Calculated properties

As1 Cu1 Rh1 (P4/nmm) by r2SCAN meta-GGA -> calculated band gap E_g 0.00 eV
Al2 Fe1 Te4 (I-4) by r2SCAN meta-GGA -> calculated band gap E_g 0.68 eV
YPtSb (F-43m) by r2SCAN meta-GGA -> calculated band gap E_g 0.46 eV; vs experiment: band gap 0.16 eV (high-temperature resistivity)
Cl3 F1 Pd1 Tl2 (Amm2) by HSE06 hybrid DFT -> calculated band gap E_g 2.03 eV
Bi1 Cd2 O6 P1 (Cc) by r2SCAN meta-GGA -> calculated band gap E_g 3.24 eV
Ac1 O3 Sc1 (Pnma) by r2SCAN meta-GGA -> calculated band gap E_g 4.57 eV
Ge2 K1 Rh2 (I4/mmm) by r2SCAN meta-GGA -> calculated band gap E_g 0.00 eV
LiIn(CO3)2 (R-3) by HSE06 hybrid DFT -> calculated band gap E_g 5.41 eV
boron fluoride oxide (BOF) (P21/c) by r2SCAN+D4 -> calculated band gap E_g 9.29 eV
Ni2 Si2 Ti1 (I4/mmm) by r2SCAN meta-GGA -> calculated band gap E_g 0.00 eV
Ag1 Au2 Cs1 S2 (C2/m) by HSE06 hybrid DFT -> calculated band gap E_g 2.32 eV
Co2 Cs1 O4 (I-4) by r2SCAN+U -> calculated band gap E_g 1.29 eV
Pt1 S1 Si1 (P213) by r2SCAN meta-GGA -> calculated band gap E_g 1.58 eV
Cs4 S7 (P1) by HSE06 hybrid DFT -> calculated band gap E_g 2.77 eV
F6 Ni1 Zn1 (R-3) by HSE06 hybrid DFT -> calculated band gap E_g 3.72 eV
Ba2 Bi1 In1 O6 (Fm-3m) by HSE06 hybrid DFT -> calculated band gap E_g 0.86 eV